DFT results

Q: What does DFT-r2SCAN give for Co3CuAl2 intermetallic in P4mm (ε_biax = -3% in the (001) plane)?
A: The mean atomic volume is 11 Å³ per atom.

Q: What does vdW-DF-cx give for SrLaAsS in R3m?
A: The elastic modulus C13 is 40.23 GPa, the elastic modulus C33 is 91.79 GPa, the elastic modulus C44 is 48.25 GPa, the VRH Poisson's ratio is 0.234, the longitudinal acoustic velocity (polycrystalline average) is 4.760 km/s and the transverse elastic wave velocity in the polycrystal is 2.803 km/s.

Task: estimate the DFT-HSE06 result for radium copper chloride (RaCu2Cl6) in Immm (remark: doubtful: it relaxed to a cell whose proportions differ from the given one's by over 8%).
Answer: enthalpy of formation -1.2 eV per atom

Q: What does DFT-HSE06 give for La2CuAl3 intermetallic in P3m1?
A: The mean atomic volume is 24 Å³ per atom.

Q: What does SevenNet-0 (machine-learned potential) give for magnesium mercury oxide (Mg3HgO4) in P-6m2?
A: The min. optical phonon freq. at Γ (imag. as negative) is -149.0 cm-1.

Task: estimate the DFT (LDA) result for AlGa2BSb4 in P3m1.
Answer: θ_D from the mean sound velocity 294.7 K

Task: estimate the PET-OMAD-S (machine-learned potential) result for vanadium tantalum niobium carbide (V2TaNbC4) in Pmmm.
Answer: min. optical phonon freq. at Γ (imag. as negative) 21.09 cm-1

Q: What does DFT (LDA) give for SrNiSO6 in P312?
A: The θ_D from the mean sound velocity is 574.5 K.

Q: What does DFT-HSE06 give for CsKLi4AsP in Pmm2?
A: The calculated E_g is 1.3 eV.

Task: estimate the PET-OMAD-S+D3(BJ) (machine-learned potential) result for 2H-GaAgO2 in P6_3/mmc.
Answer: mean atomic volume 12 Å³ per atom
As measured, GaAgO2 (Pna21) has a volume of 13.59 Å³/atom (293 K, diffraction).

Task: estimate the DFT-r2SCAN result for Ti4SiC3 in Pm-3m.
Answer: mean atomic volume 12 Å³ per atom

Q: What does DFT-PBEsol give for Mo4VRu intermetallic in P4/mmm?
A: The calculated E_g is 0.0 eV.